DFT results

Q: What does r²SCAN give for orthorhombic Al4PAs3 (space group Pmm2, orthorhombic) (biaxially strained by -2.4% in the (001) plane)?
A: The volume is 21.7 Å³/atom.

Q: What does rev-vdW-DF2 give for trigonal Ge2PbC3 (space group P3m1, trigonal)?
A: The volume is 14.4 Å³/atom.

Task: estimate the PET-OMAD-S (machine-learned potential) result for orthorhombic Hf2BiKO6 (space group Amm2, orthorhombic).
Answer: volume 14.0 Å³/atom

Q: What does GGA-PBEsol give for Pt3Cd3In2 (space group Pmm2)?
A: The volume is 17.9 Å³/atom.

Task: estimate the MACE-MPA-0 (machine-learned potential) result for orthorhombic Hg3Mg2Te5 (space group Imm2, orthorhombic).
Answer: volume 36.1 Å³/atom

Q: What does GGA-PBEsol give for Sn2GeSi7 (space group R3m) (+3% biaxial strain in the (0001) plane)?
A: The volume is 24.0 Å³/atom.

Task: estimate the r²SCAN result for monoclinic Nb4Ta2O15 (space group Cm, monoclinic).
Answer: volume 12.9 Å³/atom

Task: estimate the GGA-PBEsol result for monoclinic VHfSe4 (space group P2_1/c, monoclinic).
Answer: volume 21.3 Å³/atom

Q: What does GGA-PBEsol give for ZrNbCN (space group R3m)?
A: The volume is 11.5 Å³/atom.

In the lab, ScIn3 (Pm-3m) shows a volume of 22.18 Å³/atom (diffraction).
Task: estimate the PET-MAD-S 1.6 (machine-learned potential) result for AuCu3-type ScIn3 (space group Pm-3m).
Answer: volume 22.6 Å³/atom

Task: estimate the PET-OMat-S (machine-learned potential) result for monoclinic NbTa2C3 (space group C2/m, monoclinic) (+0.8% strain applied along the [001] axis).
Answer: volume 11.3 Å³/atom

Task: estimate the PET-OMat-S (machine-learned potential) result for NaLiTa2O4 (space group P-3m1) (+0.8% biaxial strain in the (0001) plane).
Answer: volume 10.6 Å³/atom

Task: estimate the GGA-PBE result for tetragonal OsK2Cl5Br (space group I4mm, tetragonal).
Answer: volume 28.5 Å³/atom

Q: What does GGA-PBEsol give for orthorhombic MoWO6 (space group Amm2, orthorhombic) (biaxially strained by -2% in the (001) plane)?
A: The volume is 13.7 Å³/atom.

Task: estimate the r²SCAN result for tetragonal strontium tungstate (space group I4_1/amd, tetragonal).
Answer: volume 16.9 Å³/atom

Experimentally, CdSe (P63mc) has a volume of 28.05 Å³/atom (diffraction).
Task: estimate the WC result for wurtzite cadmium selenide.
Answer: volume 28.1 Å³/atom